DFT results

- CuAu₅In₂ (Pmm2), +2% biaxial strain in the (010) plane: r²SCAN a 4.720 angstrom, b-axis lattice constant 5.820 angstrom, cell length c 5.225 angstrom, mass per unit volume 14.78 g/cm³, average nearest-neighbor distance 2.844 angstrom, shortest In–X distance (X in the first shell) 2.865 angstrom
- TiNbBi (P4/nmm): SCAN+rVV10 volume per atom 19 Å³/atom
- Sn2Te3 (R-3m), +3.6% biaxial strain in the (0001) plane, other dimensions held: TM average DOS within approximately ±0.2 eV of the Fermi level 0.597 states/eV per atom
- Mg2NiCd (Fm-3m): PBEsol frequency of the lowest Γ-point optical mode (negative values denote imaginary frequencies) 87.29 1/cm
- LaCoO₃ (P4/mbm): PBEsol (remark: doubtful) volume per atom 11 Å³/atom; vs experimental value: LaCoO3 (Pm-3m): volume 11.15 Å³/atom (diffraction)
- Cd₃STe₂ (P1): HSE06 theoretical Eg 1.0 eV
- Gd2HfN2S2 (I4/mmm): r²SCAN (remark: doubtful: it includes the strain energy of another functional's geometry) enthalpy of formation -2.1 eV atom⁻¹
- SrMg2Nb2O8 (R3m): r2SCAN-L volume per atom 14 Å³/atom